First-principles data

Within DFT-LDA, tetragonal Co$_2$FeMn in P4mm, tetragonal (remark: doubtful) is found to have a net spin moment of 0.41 μB per atom.
Within DFT-LDA, tetragonal Fe$_2$B in I4/mcm, tetragonal is found to have a net spin moment of 0.72 μB per atom. When Fe2B (I4/mcm) is measured, the net moment is 1.27 μB/atom (at a low temperature, by magnetometry, on a single crystal).
Within LDA (VWN), L12-ordered PtFe$_3$ is found to have a net spin moment of 2.06 μB per atom. Measurements on it find a saturation moment per atom of 2.2 μB (Cu3Au (L1_2) type, ordered, extrapolated to 0 K, magnetization).
The (111) surface of L12 Fe3Pd in Pm-3m (8.6 Å film) was studied in r2SCAN meta-GGA, where its net spin moment equals 2.33 μB per atom.
TaTiNb2O8 in Pmmm was studied in HSE06 hybrid DFT, where its net spin moment equals 0.11 μB per atom.
A (11$\bar{2}$0) slab of rhombohedral CrAuO$_2$ in R$\bar{3}$m, rhombohedral (4.6 Å film) was studied in DFT (PBE), where its net spin moment equals 0.75 μB per atom.
Within r2SCAN meta-GGA, a (110) slab of tetragonal VHfO$_4$ in I4$_1$md, tetragonal (9.5 Å film) is found to have a net spin moment of 0.17 μB per atom.
A slab model of the (111) surface of Rh (about 9 Å thick, with Co for the outermost Rh) was studied in DFT (PBE), where its net spin moment equals 1.36 μB per atom.
Within DFT (PBEsol), a slab model of the (110) surface of RhFe (about 10 Å thick) is found to have a net spin moment of 2.10 μB per atom.
monoclinic Ni$_2$Fe$_3$ in C2/m, monoclinic was studied in DFT (PBEsol), where its net spin moment equals 1.75 μB per atom. As measured, Fe0.6Ni0.4 (alloy, Fm-3m) has a saturation moment per atom of 1.8 μB (experimental value quoted from Swartzendruber et al.).
Within DFT (PBE), a (110) slab of tetragonal MnCoFe$_2$ in P4/mmm, tetragonal (7.8 Å film) is found to have a net spin moment of 2.11 μB per atom.
orthorhombic FeNi$_3$ in Pmmn, orthorhombic was studied in DFT (PBE), where its net spin moment equals 1.16 μB per atom. When FeNi3 (Pm-3m) is measured, the saturation moment per atom is 1.183 μB (magnetic induction).
A (010) slab of orthorhombic Co$_5$Ir in Cmmm, orthorhombic (21.0 Å film) was studied in DFT (PBEsol), where its net spin moment equals 1.37 μB per atom.
Within DFT (PBE), monoclinic VTiO$_4$ in P2$_1$/m, monoclinic is found to have a net spin moment of 0.17 μB per atom.
Within DFT-LDA, a nanosheet of trigonal MoYSe$_3$ in P3m1, trigonal (2 layers) is found to have a net spin moment of 0.07 μB per atom.
CsTiI2Cl in P4/mmm was studied in DFT (PBEsol), where its net spin moment equals 0.40 μB per atom.
Within DFT (PBE), a (11$\bar{2}$0) slab of rhombohedral NdKO$_2$ in R$\bar{3}$m, rhombohedral (5.4 Å film) is found to have a net spin moment of 0.75 μB per atom.
A (001) slab of cubic Co in Fm$\bar{3}$m, cubic (8.7 Å film) was studied in DFT-LDA, where its net spin moment equals 1.64 μB per atom.
Within DFT (PBEsol), tetragonal Pd$_2$PtFe$_3$ in P4/mmm, tetragonal is found to have a net spin moment of 1.67 μB per atom.
Within PW91, double perovskite RuCoLa$_2$O$_6$ is found to have a net spin moment of 0.50 μB per atom.
Within DFT (PBE), monoclinic FeMnGe$_2$ in P2$_1$, monoclinic is found to have a net spin moment of 0.78 μB per atom.
tetragonal In$_2$NiCo in P4/mmm, tetragonal was studied in DFT-LDA, where its net spin moment equals 0.10 μB per atom.
The (110) surface of MnFePdNi in P4mm (7.6 Å film) was studied in DFT (PBEsol), where its net spin moment equals 1.92 μB per atom.
The (110) surface of Mn2ZnAl in P4/mmm (5.8 Å film) was studied in DFT (PBEsol), where its net spin moment equals 1.41 μB per atom.
Within DFT (PBE), a (100) slab of monoclinic PtCo$_2$Fe$_3$ in P2/m, monoclinic (12.6 Å film) is found to have a net spin moment of 2.04 μB per atom.
A slab model of the (101) surface of Fe$_2$BaAs$_2$ (about 8 Å thick, with Bi for the outermost As) was studied in DFT (PBE) (remark: doubtful: the cells may be in different spin or electronic states, so their differences needn't come from the stated change), where its net spin moment equals 0.95 μB per atom.
Within r2SCAN+rVV10, a nanosheet of orthorhombic CrSBr in Pmmn, orthorhombic (1 layer) is found to have a net spin moment of 1.00 μB per atom.
Within DFT (PBEsol), AgCrSTe in Cm is found to have a net spin moment of 0.75 μB per atom.
Within rev-vdW-DF2, a 2D slab of TaCrTe4 in No. 31 (1 layer) is found to have a net spin moment of 0.45 μB per atom.
Within PBE+D3(BJ), trigonal Ga$_2$NiS$_4$ in P$\bar{3}$m1, trigonal (remark: not the ground state) is found to have a net spin moment of 0.29 μB per atom.
Within DFT (PBEsol), a (11$\bar{2}$0) slab of NiAs-type CrSb (3.9 Å film) is found to have a net spin moment of 1.50 μB per atom.
orthorhombic NiCoFe$_2$ in Pmmm, orthorhombic was studied in DFT-LDA, where its net spin moment equals 1.69 μB per atom.